- Tl2O in R-3m, sheet, 4 layers: r2SCAN+D4 calculated band gap 1.08 eV
- Ta2VN3 in P-62m, (10-11) surface, 4.8 Å film: LDA (remark: doubtful: the gap is so narrow that the bands may be crossed or inverted) calculated band gap 0.05 eV
- Cd3 Se2 Te1 in Cmc21, (110) face, 8.7 Å thick film: HSE06@PBE calculated band gap 2.20 eV
- La2 Sn3 Zn6 in P-62m: LAK calculated band gap 0.00 eV
- CoNiAl2 in P21, (100) surface, 4.6 Å film: PBEsol calculated band gap 0.00 eV
- Bi1 Na1 Se1 Te1 in R3m, (11-20) face, 4.4 Å thick film: PBE calculated band gap 1.71 eV
- CuPt-ordered AlGaAs2 in R3m, (11-20) surface, 10.2 Å film: HSE06@PBE calculated band gap 1.43 eV
- Ge4 Mg1 O6 Sn1 in Pmm2: r2SCAN+rVV10 calculated band gap 0.58 eV
- Cd1 Mg1 O4 Zn2 in Cm, (010) face, 5.1 Å thick film: PBE calculated band gap 1.50 eV
- Al3 As4 Ga3 Sb2 in Cm: r2SCAN calculated band gap 1.07 eV
- tetragonal scheelite bismuth orthovanadate in I41/a, (001) face, 11.6 Å thick film: PBE calculated band gap 2.15 eV
- Ag1 I4 In1 in P2/m, sheet, number of layers: 2: PBEsol calculated band gap 0.55 eV
- Bi1 Ge1 Sb1 Te4 in R3m, sheet, 1 layer thick: rev-vdW-DF2 calculated band gap 0.39 eV [lab value: bulk Bi1 Ge1 Sb1 Te4 (trigonal, R-3m): band gap 0.2 eV]
- barium yttrium tantalate (Ba2YTaO6) in Fm-3m, (110) face, 9.0 Å thick film: HSE06@PBE calculated band gap 3.74 eV [lab value: bulk Ba2YTaO6 (Fm-3m): band gap 4.6 eV (powder, diffuse reflectance)]
- M'-yttrium tantalate: HSE06@PBE calculated band gap 5.94 eV [lab value: optical gap 5.1 eV (at an unstated temperature, from absorption and luminescence, on a powder)]
- GaAlO3 in R-3, (10-11) surface, 8.1 Å film: HSE06@PBE calculated band gap 4.59 eV [lab value: GaAlO3 (alloy, R-3c): band gap 6.45 eV (film, XPS energy-loss onset)]